First-principles data

* rhombohedral tungsten disulphide, -1% uniaxial strain along [0001]: DFT (LDA) directional harmonic mean hole mass ⟨1/mh*⟩⁻¹ 0.607 m_e, strain energy per atom 0.248 meV/atom, axial stress under uniaxial loading (tensile positive) -0.477 GPa; vs experiment: WS2 (single layer, P63/mmc): hole mass = 0.39 m_e (monolayer, film, 300 K, parabolic fit of ARPES bands)
* cubic perovskite PbSnO3 in Pm-3m, at 7.5 GPa: hybrid DFT (HSE06) computed band gap Eg 3.60 eV; vs experiment: PbSnO3 (Fd-3m) at ambient pressure: band gap = 2.8 eV (powder, UV-vis diffuse reflectance)